PET-OMat-S+D3(BJ) (machine-learned potential) run on In3GaB2As6 (space group P3m1) finished: lowest optical phonon at the zone centre (negative if imaginary) = 23.36 cm⁻¹
HSE06 run on ScAlPAs (space group R3m), (11-20) biaxial strain, ε = -0.5% finished: calculated smallest direct gap = 2.232 eV
WC run on AlB2-type manganese diboride (space group P6/mmm) finished: density of states within about 0.4 eV of the Fermi level = 0.268 states/eV per atom, largest spin moment on one atom = 2.392 μB [experiment: ordered moment 2.6 μB (for Mn, by neutron diffraction)]
HSE06 run on Ti4CuAg (space group Cmmm) (remark: without LO-TO splitting) finished: top optical phonon = 318 cm⁻¹
WC run on zincblende cadmium monosulfide (space group F-43m) finished: calculated band gap = 0.89 eV [experiment: band gap 2.4 eV (sphalerite)]
r²SCAN run on Ba2ZrGeO6 (space group Fm-3m) (remark: without LO-TO splitting) finished: top optical phonon = 754 cm⁻¹
revPBE0 run on distrontium silicate (Sr2SiO4) (space group P21/m) (remark: without LO-TO splitting) finished: top optical phonon = 912 cm⁻¹
r2SCAN+D3(BJ)-ATM run on YIn4P5 (space group I-4m2) finished: mean electron mass = 0.13 electron masses